Simulation summary

[MACE-MPA-0 (machine-learned potential)] Heusler TiCo2Sn (Fm-3m): heat of formation = -0.36 eV atom⁻¹; vs observed: formation enthalpy -154 kJ/mol (powder, 298 K, high-temperature direct synthesis calorimetry)
[MACE-MPA-0+D3(BJ) (machine-learned potential)] Hg2Mg3ZnS4Se2 (Pm): heat of formation = -0.90 eV atom⁻¹
[LAK] Ba4Sn3O10 (I4/mmm) (remark: doubtful: it includes the strain energy of another functional's geometry): heat of formation = -2.62 eV atom⁻¹
[vdW-DF3-opt2] CaGeTe2 (P4/mmm, No. 123): heat of formation = -0.87 eV atom⁻¹
[LAK] SrAl2Po4 (I422, No. 97) (remark: doubtful: it includes the strain energy of another functional's geometry): heat of formation = -0.59 eV atom⁻¹
[PBEsol] MgNi2In (P4/mmm): heat of formation = -0.18 eV atom⁻¹
[PET-OMat-S (machine-learned potential)] W2Ta (Cmmm): heat of formation = -0.09 eV atom⁻¹
[r²SCAN] K2TlInBr4 (P2/m, No. 10): heat of formation = -1.50 eV atom⁻¹
[PBEsol+SOC] Li3Cl2At (Imm2) (remark: doubtful: it includes the strain energy of another functional's geometry): heat of formation = -1.51 eV atom⁻¹
[r²SCAN] BaTaBiO6 (P312, No. 149): heat of formation = -2.34 eV atom⁻¹
[PET-OMat-S (machine-learned potential)] TiSiC2 (P63mc, No. 186): heat of formation = -0.10 eV atom⁻¹
[r²SCAN+SOC] BaSr3SnGe3 (Pmm2, No. 25): heat of formation = -0.72 eV atom⁻¹
[PBEsol+D3(BJ)] CsSbTe2 (R-3m, No. 166) (remark: doubtful: it includes the strain energy of another functional's geometry): heat of formation = -0.48 eV atom⁻¹
[LDA] Pb2Nb2O7 (C2/m, No. 12) (remark: doubtful: it includes the strain energy of another functional's geometry): heat of formation = -2.37 eV atom⁻¹
[r²SCAN+D3(BJ)] Ca2AuAs (R3m, No. 160) (remark: doubtful: it includes the strain energy of another functional's geometry): heat of formation = -1.00 eV atom⁻¹
[LDA] CsScS2 (R-3m, No. 166) (remark: doubtful: it includes the strain energy of another functional's geometry): heat of formation = -1.87 eV atom⁻¹
[HSE06] RbNaBr2 (P4/nmm, No. 129): heat of formation = -1.77 eV atom⁻¹
[LDA] AgCd2GaSe2S2 (Fmm2): heat of formation = -0.55 eV atom⁻¹
[HSE06] K3AgZn2Se4 (Cm, No. 8) (remark: doubtful: it includes the strain energy of another functional's geometry): heat of formation = -0.94 eV atom⁻¹
[rVV10] Hf2S3Te (Pm, No. 6): heat of formation = -1.45 eV atom⁻¹
[SCAN] calcium magnesium dioxide (P4/nmm, No. 129): heat of formation = -2.94 eV atom⁻¹
[r²SCAN] Ca2Ag3 (Immm): heat of formation = -0.28 eV atom⁻¹
[r²SCAN+D3(BJ)] GaAsO4 (I41/amd): heat of formation = -1.50 eV atom⁻¹; vs observed: GaAsO4 (P3121): formation enthalpy -240.6 kcal/mol (298 K)
[PBEsol] YScCTe (P-3m1, No. 164): heat of formation = -0.91 eV atom⁻¹
[r²SCAN] AgCu7 (P4/mmm, No. 123): heat of formation = 0.05 eV atom⁻¹
[r²SCAN+D3(BJ)] W2MoS5Se (Cm, No. 8): heat of formation = -0.96 eV atom⁻¹
[LDA] RbBaAs (P63/mmc) (remark: doubtful: it includes the strain energy of another functional's geometry): heat of formation = -0.93 eV atom⁻¹
[MACE-MPA-0 (machine-learned potential)] AlZrSiN (P63mc, No. 186) (remark: doubtful: it relaxed to a cell whose proportions differ from the given one's by over 8%): heat of formation = -0.34 eV atom⁻¹
[HSE06] MgZnSi2Sb4 (I-4, No. 82): heat of formation = -0.07 eV atom⁻¹
[PBEsol] Li2MgCdP2 (P-4m2, No. 115): heat of formation = -0.61 eV atom⁻¹
[LDA] Sr4TeS3 (Pm-3m) (remark: doubtful: it includes the strain energy of another functional's geometry): heat of formation = -2.09 eV atom⁻¹
[LDA] TaW7 (P4/mmm, No. 123) (remark: doubtful: it includes the strain energy of another functional's geometry): heat of formation = -0.04 eV atom⁻¹